Calculated properties

According to r²SCAN, In4AsP3 in P-43m has an isotropic Poisson ratio (VRH) of 0.283, an empirically estimated Vickers hardness of 5.011 GPa, a polycrystalline longitudinal elastic wave velocity vl of 4.716 km/s, a transverse sound velocity vt of the polycrystalline aggregate of 2.594 km/s and a Debye temperature from elastic wave velocities of 289.1 K. According to PBE, Ag2Y in Fd-3m (on the lattice of Li2Y) has an isotropic Poisson ratio (VRH) of 0.362, a polycrystalline longitudinal elastic wave velocity vl of 3.185 km/s, a transverse sound velocity vt of the polycrystalline aggregate of 1.481 km/s and a Debye temperature from elastic wave velocities of 172.8 K. At the LDA level, potassium hexachlorotellurate in Fm-3m shows an isotropic Poisson ratio (VRH) of 0.314, a polycrystalline longitudinal elastic wave velocity vl of 3.527 km/s, a transverse sound velocity vt of the polycrystalline aggregate of 1.838 km/s and a Debye temperature from elastic wave velocities of 207.4 K. According to PBE, SrSnO3 in Pm-3m (on the lattice of BaSnO3) has an isotropic Poisson ratio (VRH) of 0.215, a polycrystalline longitudinal elastic wave velocity vl of 6.016 km/s, a transverse sound velocity vt of the polycrystalline aggregate of 3.626 km/s and a Debye temperature from elastic wave velocities of 487.4 K. At the r²SCAN+D3(BJ) level, cubic yttria shows an isotropic Poisson ratio (VRH) of 0.309, a polycrystalline longitudinal elastic wave velocity vl of 6.888 km/s, a transverse sound velocity vt of the polycrystalline aggregate of 3.620 km/s and a Debye temperature from elastic wave velocities of 490.7 K. In experiments on it, the Poisson's ratio is 0.295 (293 K), the longitudinal speed of sound is 6.66 km/s (cubic, polycrystal, 298 K, resonance), the transverse speed of sound is 3.712 km/s (polycrystal, 99.7% dense, ultrasonic) and the Debye temperature is 460 K (approximate). According to r²SCAN, barium selenide in Fm-3m (using the BaS cell parameters) has an isotropic Poisson ratio (VRH) of 0.302, a polycrystalline longitudinal elastic wave velocity vl of 4.206 km/s, a transverse sound velocity vt of the polycrystalline aggregate of 2.239 km/s and a Debye temperature from elastic wave velocities of 231.2 K. At the PBE level, spinel cadmium aluminate shows an isotropic Poisson ratio (VRH) of 0.327, a polycrystalline longitudinal elastic wave velocity vl of 7.261 km/s, a transverse sound velocity vt of the polycrystalline aggregate of 3.684 km/s and a Debye temperature from elastic wave velocities of 554.9 K. At the PBEsol level, cubic barium chloride in Fm-3m shows an isotropic Poisson ratio (VRH) of 0.327, a polycrystalline longitudinal elastic wave velocity vl of 3.736 km/s, a transverse sound velocity vt of the polycrystalline aggregate of 1.893 km/s and a Debye temperature from elastic wave velocities of 200.2 K. At the PBEsol level, Sr2ZrPbO6 in Fm-3m shows an isotropic Poisson ratio (VRH) of 0.290, a polycrystalline longitudinal elastic wave velocity vl of 6.084 km/s, a transverse sound velocity vt of the polycrystalline aggregate of 3.308 km/s and a Debye temperature from elastic wave velocities of 449.9 K. According to LDA, galena (PbS) in Fm-3m has an isotropic Poisson ratio (VRH) of 0.268, a polycrystalline longitudinal elastic wave velocity vl of 3.805 km/s, a transverse sound velocity vt of the polycrystalline aggregate of 2.141 km/s and a Debye temperature from elastic wave velocities of 241.9 K. When PbS (Fm-3m) is measured, the Poisson's ratio is 0.28 (galena, isotropic mean value for mineral), the longitudinal speed of sound is 3.77 km/s (galena), the transverse speed of sound is 1910 m/s, or 1.91 km/s (NaCl type) and the Debye temperature is 229 K (rock salt, 300 K). At the PBE level, cubic perovskite NbBaO3 shows an isotropic Poisson ratio (VRH) of 0.268, a polycrystalline longitudinal elastic wave velocity vl of 6.677 km/s, a transverse sound velocity vt of the polycrystalline aggregate of 3.762 km/s and a Debye temperature from elastic wave velocities of 516.0 K. At the PBEsol level, L12 yttrium trialuminide shows an isotropic Poisson ratio (VRH) of 0.183, a polycrystalline longitudinal elastic wave velocity vl of 6.712 km/s, a transverse sound velocity vt of the polycrystalline aggregate of 4.181 km/s and a Debye temperature from elastic wave velocities of 515.8 K. According to PBE, SnAg3 in Pm-3m has an isotropic Poisson ratio (VRH) of 0.378, a polycrystalline longitudinal elastic wave velocity vl of 3.369 km/s, a transverse sound velocity vt of the polycrystalline aggregate of 1.491 km/s and a Debye temperature from elastic wave velocities of 185.8 K. At the SCAN level, antiperovskite PbLa3C shows an isotropic Poisson ratio (VRH) of 0.223, a polycrystalline longitudinal elastic wave velocity vl of 4.063 km/s, a transverse sound velocity vt of the polycrystalline aggregate of 2.426 km/s and a Debye temperature from elastic wave velocities of 261.5 K. According to PBEsol, PdSb3 in Im-3 has an isotropic Poisson ratio (VRH) of 0.345, a polycrystalline longitudinal elastic wave velocity vl of 3.954 km/s, a transverse sound velocity vt of the polycrystalline aggregate of 1.923 km/s and a Debye temperature from elastic wave velocities of 216.7 K. According to optB88-vdW, Ga3Y in Pm-3m has an isotropic Poisson ratio (VRH) of 0.276, a polycrystalline longitudinal elastic wave velocity vl of 4.243 km/s, a transverse sound velocity vt of the polycrystalline aggregate of 2.362 km/s and a Debye temperature from elastic wave velocities of 290.6 K. At the PBEsol level, MnKH3 in Pm-3m shows an isotropic Poisson ratio (VRH) of 0.191, a polycrystalline longitudinal elastic wave velocity vl of 5.906 km/s, a transverse sound velocity vt of the polycrystalline aggregate of 3.649 km/s and a Debye temperature from elastic wave velocities of 538.9 K. According to r²SCAN, LiBaH3 in Pm-3m has an isotropic Poisson ratio (VRH) of 0.114, a polycrystalline longitudinal elastic wave velocity vl of 4.968 km/s, a transverse sound velocity vt of the polycrystalline aggregate of 3.280 km/s and a Debye temperature from elastic wave velocities of 454.9 K. According to PBEsol, NaLiTa2O6 in Fm-3m has an isotropic Poisson ratio (VRH) of 0.272, a polycrystalline longitudinal elastic wave velocity vl of 7.362 km/s, a transverse sound velocity vt of the polycrystalline aggregate of 4.123 km/s and a Debye temperature from elastic wave velocities of 592.9 K. According to r²SCAN, Nb4CN3 in Pm-3m has an isotropic Poisson ratio (VRH) of 0.287, a polycrystalline longitudinal elastic wave velocity vl of 8.116 km/s, a transverse sound velocity vt of the polycrystalline aggregate of 4.439 km/s and a Debye temperature from elastic wave velocities of 665.7 K. At the PBEsol level, rubidium chloride in Fm-3m (using the KCl cell parameters) shows an isotropic Poisson ratio (VRH) of 0.367. When unstrained RbCl (rock salt, Fm-3m) is measured, the Poisson's ratio is 0.299 (298 K, Hill average from single-crystal stiffnesses, ultrasonic pulse). At the r²SCAN level, vacancy-ordered double perovskite cesium tin(IV) chloride in Fm-3m shows an isotropic Poisson ratio (VRH) of 0.266, a polycrystalline longitudinal elastic wave velocity vl of 2.433 km/s, a transverse sound velocity vt of the polycrystalline aggregate of 1.373 km/s and a Debye temperature from elastic wave velocities of 143.2 K. At the RPBE level, cuprite copper(I) oxide shows an isotropic Poisson ratio (VRH) of 0.458, a polycrystalline longitudinal elastic wave velocity vl of 4.518 km/s, a transverse sound velocity vt of the polycrystalline aggregate of 1.264 km/s and a Debye temperature from elastic wave velocities of 178.5 K. In experiments on Cu2O (Pn-3m), the Poisson's ratio is 0.454 (single crystal, ultrasonic), the longitudinal speed of sound is 4.5 km/s (single crystal) and the Debye temperature is 188 K. At the GFN1-xTB (tight binding) level, silver(I) chloride in F-43m shows an isotropic Poisson ratio (VRH) of 0.436, a polycrystalline longitudinal elastic wave velocity vl of 3.363 km/s, a transverse sound velocity vt of the polycrystalline aggregate of 1.129 km/s and a Debye temperature from elastic wave velocities of 126.4 K. When AgCl (Fm-3m) is measured, the Debye temperature is 180 K. When AgCl (cerargyrite, Fm-3m) is measured, the Poisson's ratio is 0.41. When AgCl (rock salt, Fm-3m) is measured, the longitudinal speed of sound is 3.114 km/s (295 K, Hill average of single-crystal elastic constants, ultrasonic pulse) and the transverse speed of sound is 1.194 km/s (295 K, Hill average of single-crystal elastic constants, ultrasonic pulse).